According to r²SCAN, YWN<sub>3</sub> (R3c, #161) (at 2.5 GPa) has a cell parameter a of 5.529 angstrom, a lattice parameter c of 13.66 angstrom, a density ρ of 8.672 g/cm³, a nearest-neighbor distance averaged over all atoms of 1.969 angstrom, a d<sub>min</sub>(N–first shell) of 1.875 angstrom and a longest N bond length in the first coordination shell of 1.875 angstrom. At the r²SCAN level, SnGeO<sub>4</sub> (Cmmm, #65) shows a cell parameter a of 6.428 angstrom, a b-axis lattice constant of 6.544 angstrom, a lattice parameter c of 3.043 angstrom, a density ρ of 6.623 g/cm³ and a nearest-neighbor distance averaged over all atoms of 1.921 angstrom. According to HSE, CdZnTe<sub>2</sub> (Pmm2, #25) has a cell parameter a of 4.478 angstrom, a b-axis lattice constant of 4.478 angstrom, a lattice parameter c of 19.19 angstrom, a density ρ of 5.604 g/cm³, a nearest-neighbor distance averaged over all atoms of 2.729 angstrom and a d<sub>min</sub>(Te–first shell) of 2.682 angstrom. At the GGA-PBEsol level, CsSnGaF6 (P1) shows a cell parameter a of 5.661 angstrom, a b-axis lattice constant of 5.683 angstrom, a lattice parameter c of 5.812 angstrom, a density ρ of 4.384 g/cm³ and a longest F bond length in the first coordination shell of 2.207 angstrom. At the r²SCAN level, V<sub>3</sub>Cu<sub>2</sub> (I4/mmm, #139) (at 4 GPa) shows a cell parameter a of 2.991 angstrom, a lattice parameter c of 13.74 angstrom, a density ρ of 7.563 g/cm³, a nearest-neighbor distance averaged over all atoms of 2.500 angstrom and a first-shell ⟨d⟩ at the V site of 2.664 angstrom. According to r²SCAN, IrSbP (P2<sub>1</sub>/c, #14) (-3% biaxial strain in the (001) plane) has a cell parameter a of 6.058 angstrom, a b-axis lattice constant of 6.006 angstrom, a lattice parameter c of 6.323 angstrom, a density ρ of 10.69 g/cm³, a nearest-neighbor distance averaged over all atoms of 2.378 angstrom and a d<sub>min</sub>(P–first shell) of 2.315 angstrom. At the r²SCAN level, TaVSn2 (I4mm) (at 2 GPa) shows a cell parameter a of 3.303 angstrom, a lattice parameter c of 14.96 angstrom, a density ρ of 9.549 g/cm³, a nearest-neighbor distance averaged over all atoms of 2.756 angstrom, a d<sub>min</sub>(Sn–first shell) of 2.833 angstrom and a longest Sn bond length in the first coordination shell of 3.303 angstrom. At the r²SCAN level, BeZn<sub>3</sub>Te<sub>4</sub> (P-43m, #215) (-0.75% biaxial strain in the (111) plane) shows a cell parameter a of 5.979 angstrom, a density ρ of 5.559 g/cm³, a nearest-neighbor distance averaged over all atoms of 2.532 angstrom, a d<sub>min</sub>(Zn–first shell) of 2.626 angstrom, a longest Zn bond length in the first coordination shell of 2.635 angstrom and a (111) out-of-plane strain of 0.409 %. At the GGA-PBEsol level, Sn<sub>4</sub>PbSe<sub>5</sub> (I4/m, #87) shows a cell parameter a of 9.466 angstrom, a lattice parameter c of 5.980 angstrom, a density ρ of 6.674 g/cm³, a nearest-neighbor distance averaged over all atoms of 2.965 angstrom, a d<sub>min</sub>(Sn–first shell) of 2.958 angstrom and a longest Sn bond length in the first coordination shell of 2.997 angstrom. According to r²SCAN, Cr3Si-type Nb<sub>3</sub>Pt has a cell parameter a of 5.172 angstrom, a density ρ of 11.38 g/cm³, a nearest-neighbor distance averaged over all atoms of 2.662 angstrom and an average nearest-neighbor distance around Pt (CN = 12) of 2.891 angstrom. In experiments on Nb3Pt (Pm-3n), a = 5.155 Å and the density is 11.5 g/cm³. At the r²SCAN level, D022 TaAl<sub>3</sub> (I4/mmm, #139) (-1% biaxial strain in the (001) plane) shows a cell parameter a of 3.797 angstrom, a lattice parameter c of 8.537 angstrom, a density ρ of 7.065 g/cm³, a nearest-neighbor distance averaged over all atoms of 2.685 angstrom, a d<sub>min</sub>(Al–first shell) of 2.685 angstrom and a longest Al bond length in the first coordination shell of 2.857 angstrom. In the lab, unstrained TaAl3 (D0_22, I4/mmm) shows a = 5.433 Å (enlarged cell, a is sqrt2 times conventional). In the lab, unstrained TaAl3 (I4/mmm) shows a density of 7.02 g/cm³ (298 K). According to r²SCAN, MgCu<sub>2</sub>SiSe<sub>3</sub>Te (Cm, #8) has a cell parameter a of 8.219 angstrom, a b-axis lattice constant of 8.181 angstrom, a lattice parameter c of 6.846 angstrom, a density ρ of 4.847 g/cm³, a nearest-neighbor distance averaged over all atoms of 2.399 angstrom and a β angle of the conventional unit cell of 125.9 deg.